Calculated properties

When FeCo2Se4(001) in C2/m, No. 12 (film thickness 16.1 Å) is calculated with GGA-PBE, the work function is 4.9 eV.
When WVS2Se2 in P3m1, No. 156 is calculated with PBE+D3(BJ), the formation energy is -0.8 eV per atom.
We ran GGA-PBE on TaWMoP3 in P3m1 and found that its density of states within about 0.4 eV of the Fermi level is 0.401 states/eV per atom.
We ran GGA-PBEsol on a Ge substitutional on Si (Ge_{Si}) in a sheet of SnSiTe (Ge doping level: 25%) and found that its height between the outermost atoms is 7.751 Å, its mean distance from the doped site to its 4 nearest neighbours is 2.647 Å and its change in area per atom is 2.610 %.
When a neutral P vacancy defect (Vac_{P}) in ordered AlP0.25As0.75 in Pmm2, No. 25 (32 atoms per supercell) is calculated with r²SCAN, the calculated widest gap near the Fermi level is 0.758 eV and the calculated gap between filled and empty levels is 0.060 eV.
We ran vdW-DF2 on a F substitutional on O (F_{O}) in rocksalt NiO (on 1 of 16 sublattice sites) (remark: doubtful: it includes the strain energy of another functional's geometry) and found that its substitution energy is -3.4 eV.
We ran GGA-PBEsol on the (110) surface of cubic Cs3AlF6 in Fm-3m (6.5 Å film) and found that its surface energy is 0.2 J/m².
We ran HSE06@PBE on SrF2(010) in Pnma, No. 62 (film thickness 5.7 Å) and found that its calculated band gap is 8.1 eV.
When ordered Sn0.5Ge0.25Si0.25O2 in P2/m, No. 10 is calculated with rigid-ion Morse (force field) (remark: doubtful: the cell and its end members may not have kept one structure), the energy of mixing from Ge3SiO8 and Sn3SiO8 in the P2/m structure is 15.06 meV/atom.
We ran PET-OMat-S (machine-learned potential) on ordered CaTe0.75Se0.25 in Pm-3m, No. 221 and found that its shear modulus (Hill average) is 24.64 GPa, its Young's modulus (Hill average) is 60.43 GPa, its highest zone-centre vibration of the computed cell is 178.3 cm⁻¹, its energy of mixing from CaSe and CaTe in the Fm-3m structure is 30.25 meV/atom, its Poisson's ratio (Hill average) is 0.226 and its longitudinal speed of sound in a polycrystal is 4.110 km/s.
When NaGaSi2O6 in C2/c is calculated with GGA-PBE, the lattice constant a is 9.727 Å, the lattice constant b is 8.831 Å, the lattice constant c is 5.347 Å and the β of the conventional cell is 108.0 °. When it is measured, a = 9.544, b = 8.685, c = 5.266 Å (clinopyroxene (beta, low-density form), single crystal, 110 K, single-crystal XRD, on the paper's own axes).
We ran r²SCAN on a neutral Ga-on-Al antisite defect (Ga_{Al}) (site 2 of 3) in ordered Ga0.5Al1.5O3 in R3, No. 146 (40 atoms per supercell, pure elements as reference) (remark: doubtful: it includes the strain energy of another functional's geometry) and found that its formation energy is 3.1 eV.
When a N substitutional on C (N_{C}) (site 5 of 8) in ordered Sn0.125Si0.875C in Cm, No. 8 (N doping level: 6.25%) is calculated with LDA, the calculated widest gap near the Fermi level is 1.338 eV and the calculated gap between filled and empty levels is 0.000 eV.
When a two-dimensional crystal of BiNbS2Se2 in Pm, No. 6 (3 monolayers) is calculated with LDA (remark: doubtful), the ionization potential is 5.6 eV.
When a neutral Li vacancy defect (Vac_{Li}) (14-fold site) in LiH2N in C2, No. 5 (32 atoms per supercell, pure elements as reference) is calculated with r²SCAN (remark: doubtful: it includes the strain energy of another functional's geometry), the formation energy is 3.7 eV.
We ran GGA-PBEsol on ordered Hf0.75Zr0.25N(11-20) in R-3m, No. 166 (film thickness 6.4 Å) and found that its surface energy is 3.0 J/m².
We ran GGA-PBE on MgZnO2 in Pmmn and found that its formation energy is -2.0 eV per atom.
We ran GGA-PBE on ordered In0.5Ga0.5Bi(11-20) in R-3m, No. 166 (film thickness 8.5 Å) and found that its mean distance to the nearest neighbour is 3.005 Å, its distance between the film's outermost nuclei is 7.235 Å and its shortest distance between two atoms is 2.913 Å.
When Ag3O4 in P21/c, No. 14 is calculated with MACE-MPA-0 (machine-learned potential), the formation energy is -0.2 eV per atom.
When a neutral Si-on-Ge antisite defect (Si_{Ge}) (3-fold site) in ordered Sn0.25Si1.25Ge0.5C in P3m1, No. 156 (36 atoms per supercell, pure elements as reference) is calculated with SevenNet-0 (machine-learned potential), the formation energy is 0.2 eV.
We ran GGA-PBE on InGa2Al3P6 in Cm, No. 8 (remark: doubtful) and found that its mean electron effective mass is 0.35 electron masses.
We ran r²SCAN on SbAs(11-20) in R3m, No. 160 (film thickness 10.1 Å) and found that its calculated smallest direct gap is 0.263 eV.
We ran GGA-PBE on MnPdNiAl(110) in P4mm, No. 99 (film thickness 8.3 Å) and found that its mean distance to the nearest neighbour is 2.490 Å, its distance between the film's outermost nuclei is 6.493 Å and its shortest distance between two atoms is 2.386 Å.
We ran LDA on ε-Ti2N(100) in P42/mnm, No. 136 (film thickness 12.4 Å) and found that its density of states within about 0.2 eV of the Fermi level is 0.905 states/eV per atom.
We ran r2SCAN+rVV10 on Sr3MgNb2O9 in P-3m1, No. 164 and found that its volume is 13 Å³ per atom.
We ran GGA-PBE on Ag3In(11-20) in P-6m2, No. 187 (film thickness 6.1 Å) and found that its mean distance to the nearest neighbour is 2.846 Å, its distance between the film's outermost nuclei is 5.422 Å and its shortest distance between two atoms is 2.809 Å.
We ran AM05 on CoPt(001) in Pmma, No. 51 (film thickness 9.1 Å) and found that its net magnetic moment is 1.2 μB per atom.
When InSn(10-10) in P63/mmc, No. 194 (film thickness 8.0 Å) is calculated with r²SCAN, the surface energy is 0.4 J/m².
When the (001) surface of stishovite (SiO2) (film thickness 4.0 Å) is calculated with GGA-PBE, the electron affinity is 5.1 eV. In the lab, SiO2 (amorphous) shows an electron affinity of 0.9 eV (298 K).
When MgGeN2(11-20) in P3m1, No. 156 (film thickness 9.6 Å) is calculated with PBE+D3, the ionization potential is 4.8 eV.
We ran GGA-PBEsol on Ga2AlBN2As2 in Pm, No. 6 and found that its volume is 15 Å³ per atom.
We ran GGA-PBE on F substituting for O (site 3 of 8) in LiCuPO4 in P-1 (1 in 16) (remark: doubtful) and found that its net spin moment of the cell is 2.999 μB.